Computed values

Formula; Space group; Case; Theory; Remark; Result; measured
Fe7Co; Im-3m; (001) in-plane biaxial strain of +2%; AM05; -; "average DOS within approximately ±0.2 eV of the Fermi level 0.760 states/eV per atom; spin polarisation near the Fermi level 21.13 %; largest atomic spin magnetic moment 2.474 Bohr magnetons"; -
Sr2InVS6; Pmm2; -; DFT-PBEsol; -; ΔEf -1.18 eV per atom; -
Mg2Zn3O5; Cm; -; mBJ; -; calculated band gap Eg 3.37 eV; Zn0.6Mg0.4O (alloy, wurtzite, P63mc): optical gap = 4.35 eV (film, 298 K, direct-gap plot, excitonic edge, barrier layer, optical transmittance)
InCu7O4; C2/m; -; DFT-PBEsol; -; compression modulus 90 GPa; -
Mo2Co; Fm-3m; 8 GPa; DFT-PBE; -; average DOS within approximately ±0.2 eV of the Fermi level 1.223 states/eV per atom; -
WAl4; Cm; (010) in-plane biaxial strain of -1%; PET-OMat-S (machine-learned potential); -; "total energy per atom referenced to zero strain 2.316 meV/atom; average in-plane stress (tensile positive) -2.490 GPa"; -
B2AsSb; P3m1; (0001) in-plane biaxial strain of -2.4%; DFT-PBEsol; -; frequency of the lowest Γ-point optical mode (negative values denote imaginary frequencies) 104.8 cm⁻¹; -
ordered Ge0.5Si0.5C; Pmm2; -; PET-OMat-S (machine-learned potential); doubtful: it includes the strain energy of another functional's geometry; energy per atom referenced to the P-6m2-ordered phase with 0% unlike pairs -22.63 meV/atom; -
half-Heusler ScNiBi; F-43m; -; DFT (r2SCAN); -; calculated lowest direct bandgap 1.125 eV; -
CuSb4; Ccce; -; MACE-MPA-0 (machine-learned potential); -; frequency of the lowest Γ-point optical mode (negative values denote imaginary frequencies) 24.26 cm⁻¹; -
BaSrZr2O6; P4/mmm; under uniaxial strain of +0.8% in the [001] direction; DFT-PBEsol; -; atomic volume 14.4 Å^3/atom; -
MgZnGe2O6; R3; -; HSE06@PBE; -; calculated lowest direct bandgap 4.941 eV; -
NbTi3O8; C2/m; (001) in-plane biaxial strain of +0.75%; DFT-PBE; -; "lattice constant a 9.483 Å; unit-cell parameter b 6.031 Å; c-axis length 4.663 Å; ρ_calc 4.539 g/cc; average nearest-neighbor distance 1.991 Å; minimum first-shell coordination distance d_min of Nb 2.002 Å"; -
LiCoGaF6; P321; -; PBE+U; -; ΔEf -2.82 eV per atom; -
TiHI; P63/mmc; -; DFT (LDA); -; calculated band gap Eg 0.00 eV; -
Au5Bi; R32; under uniaxial strain of -0.8% in the [1-100] direction; PBE+D3; -; "average DOS within approximately ±0.2 eV of the Fermi level 0.242 states/eV per atom; total energy per atom referenced to zero strain 0.007 meV/atom; uniaxial normal stress (compression negative) -0.014 GPa"; -
Ag2CO3; C2/m; -; PET-OMat-S (machine-learned potential); doubtful: it relaxed to a cell whose proportions differ from the given one's by over 8%; atomic volume 14.1 Å^3/atom; Ag2CO3 (P21/m): volume = 12.57 Å³/atom (diffraction)
MgZn; P63/mmc; -2% biaxial strain in the (0001) plane; DFT-PBEsol; -; "average DOS within approximately ±0.4 eV of the Fermi level 0.314 states/eV per atom; average in-plane stress (tensile positive) -2.515 GPa"; -
TiIn; Pm-3m; in the HfIn lattice; vdW-DF-cx; -; magnetic moment per atom 0.36 Bohr magnetons per atom; -
RbCa4AsO3; P-6m2; -; MACE-MPA-0 (machine-learned potential); -; frequency of the lowest Γ-point optical mode (negative values denote imaginary frequencies) -45.31 cm⁻¹; -
L12 TiZn3; Pm-3m; -; SevenNet-0 (machine-learned potential); -; "longitudinal sound speed in the polycrystalline material 4.511 km/s; shear sound speed (polycrystalline) 1.875 km/s; ΘD (elastic) 255.2 K"; -
Hg2AsI; P3m1; -; DFT-PBE; -; "average DOS within approximately ±0.2 eV of the Fermi level 0.303 states/eV per atom; Fermi velocity averaged over the Fermi surface 6.614 10⁵ m/s"; -
W2Mo2Se7Te; P3m1; (0001) in-plane biaxial strain of +3%; HSE06@PBE; -; calculated lowest direct bandgap 1.507 eV; -
SrAl2Te4; I422; in the BaAl2Te4 lattice; PET-OMat-S (machine-learned potential); -; "single-crystal elastic constant C44 12.11 GPa; Poisson's ratio (Hill) 0.263; longitudinal sound speed in the polycrystalline material 2.578 km/s; shear sound speed (polycrystalline) 1.462 km/s; ΘD (elastic) 145.6 K"; -